First-principles data

Formula & Symmetry & Case & Theory & Result & measured \\
\hline
C$_5$P$_4$ & R3c & - & rev-vdW-DF2 & compression modulus 7 GPa & - \\
MgBiSeS & R3m & - & mBEEF & density of states within about 0.2 eV of the Fermi energy 0.313 states/eV per atom; average electron speed at the Fermi level 5.701 10⁵ m/s & - \\
ordered ZrGa$_{0.75}$Al$_{0.25}$ & Pmm2 & - & HSE06 & theoretical energy gap 0.00 eV & - \\
zirconium monotelluride & P6$_3$/mmc & on the lattice of TiTe & r²SCAN & density of states within about 0.2 eV of the Fermi energy 0.461 states/eV per atom; average electron speed at the Fermi level 3.351 10⁵ m/s & - \\
ScPd$_2$Ga$_4$ & R$\bar{3}$m & +2% uniaxial strain along [11-20], other dimensions held & HSE12s & density of states within about 0.2 eV of the Fermi energy 0.293 states/eV per atom; strain energy E$_s$ 3.434 meV atom⁻¹; uniaxial stress σ (positive in tension) 3.211 GPa & - \\
HfPt2S2Se4 & Cm & - & r2SCAN+D3(BJ) & direction-averaged hole mass m$_h$ (harmonic mean) 0.968 m_e & - \\
ZrW$_2$NbC$_4$ & C2/m & +1.6% biaxial strain in the (001) plane & AM05 & theoretical energy gap 0.00 eV & - \\
RbMg$_4$As$_3$ & P4/mmm & - & PET-OMAD-S+D3(BJ) (machine-learned potential) & wavenumber of the lowest-lying optical phonon at the Brillouin zone centre (negative if imaginary) 59.96 cm^-1 & - \\
Pd$_5$Zn$_3$ & Cmmm & -1.5% biaxial strain in the (010) plane & GGA-PBEsol & V/N 13.8 Å³ per atom & - \\
PtPd2Ni6 & C2/m & on the lattice of PtPd2Cu6 & HSE06 & magnetic moment per atom 0.78 μ_B/atom & - \\
Ca$_4$AsS$_2$Cl & I4/mmm & - & HSE06 & V/N 24.5 Å³ per atom & - \\
tantalum carbide & F$\bar{4}$3m & - & mBEEF & formation energy from the elements -0.09 eV/atom & TaC (Fm-3m): formation enthalpy -143.09 kJ/mol, or -0.74153 eV/atom (298 K) \\
Zr$_3$Ti$_3$GaBi$_2$ & P$\bar{6}$2m & +2.4% biaxial strain in the (0001) plane, other dimensions held & vdW-DF3-opt2 & density of states within about 0.2 eV of the Fermi energy 0.408 states/eV per atom & - \\
SrCaNb2O6 & P4/mmm & - & GGA-PBEsol & V/N 12.8 Å³ per atom & - \\
ordered Sr$_{0.2}$Ca$_{0.8}$Ag & P4/mmm & -0.5% biaxial strain in the (001) plane & HISS & density of states within about 0.2 eV of the Fermi energy 0.591 states/eV per atom & - \\
NbMo$_2$Pt$_2$Si$_6$ & Cm & - & HSE06 & formation energy from the elements -0.40 eV/atom & - \\
AgSn$_2$InTe$_4$ & P2/m & - & PET-OMAD-S (machine-learned potential) & compression modulus 51 GPa & - \\
ErIrSi$_3$ & I4mm & +0.8% uniaxial strain along [001] & SevenNet-l3i5 (machine-learned potential) & strain energy E$_s$ 0.298 meV atom⁻¹; uniaxial stress σ (positive in tension) 0.699 GPa & - \\
θ-Al$_2$Cu & I4/mcm & - & PET-OMAD-S (machine-learned potential) & V/N 14.5 Å³ per atom & volume 14.96 Å³/atom (diffraction) \\
Ca$_2$Rh$_3$Zn & R$\bar{3}$m & +1% uniaxial strain along [0001] & SOGGA & V/N 17.3 Å³ per atom & - \\
Ta$_5$S$_8$ & C2/m & - & r2SCAN+D3(BJ) & theoretical energy gap 0.00 eV & - \\
Cr$_2$FeNi$_3$ & P4/mmm & - & LDA & density of states within about 0.2 eV of the Fermi energy 1.099 states/eV per atom; degree of spin polarisation around E$_F$ -9.68 %; maximum spin magnetic moment on a single atom 2.152 μB; magneto-crystalline anisotropy energy per atom (positive values indicate an easy axis) 0.023 meV atom⁻¹; magnetocrystalline anisotropy energy density (positive for an easy axis) 0.365 MJ/m³; orbital moment of the most magnetic element 0.043 μB & - \\
ordered YGa$_2$Sc$_{0.5}$Al$_{0.5}$N$_4$ & Amm2 & -3% uniaxial strain along [001] & DD-r2SCANH & theoretical energy gap 2.87 eV & - \\
BiTe$_2$ & C2/m & - & r2SCAN+rVV10 & density of states within about 0.2 eV of the Fermi energy 0.112 states/eV per atom & - \\
M'-yttrium tantalate & - & +2.4% shear strain between [100] and [010] & sX-LDA & theoretical E$_g$^dir 5.737 eV & unstrained YTaO4 (C2/c): band gap 5.0 eV (transmittance) \\
V$_7$Sn & I4/mmm & - & HSE06 & V/N 14.0 Å³ per atom & - \\
Ag$_2$PbSnO$_4$ & P$\bar{6}$m2 & at 3 GPa & r²SCAN & V/N 16.3 Å³ per atom & - \\
Al$_9$Tl$_3$N$_2$ & P$\bar{3}$m1 & - & SevenNet-l3i5 (machine-learned potential) & formation energy from the elements 0.11 eV/atom & - \\
Sc2PSb & P63/mmc & on the lattice of Sc2PBi & r²SCAN & elastic modulus C$_{33}$ 139.5 GPa; elastic modulus C$_{44}$ 64.59 GPa; Poisson's ratio (Voigt–Reuss–Hill average) 0.238; polycrystalline longitudinal sound velocity 5.587 km/s; shear sound speed (polycrystalline) 3.274 km/s; θ$_D$ from the mean sound velocity 382.1 K & - \\
hafnium trisulfide & Cmcm & -1% biaxial strain in the (010) plane & r2SCAN+D3(BJ) & strain energy E$_s$ 2.254 meV atom⁻¹; average in-plane stress (tensile positive) -1.671 GPa & - \\
delafossite silver aluminate & R$\bar{3}$m & +0.75% uniaxial strain along [11-20] & HSE06+BSE & lowest direct exciton binding energy 0.413 eV; lowest bright exciton energy 3.919 eV; strong-absorption edge at α = 10 × 10⁴ cm⁻¹ 3.695 eV; optical reflectivity at a wavelength of 589 nm 17.87 %; refractive index n (λ = 589 nm) 2.465 & - \\
YGaCO & R$\bar{3}$m & - & HSE06 & theoretical E$_g$^dir 2.610 eV & - \\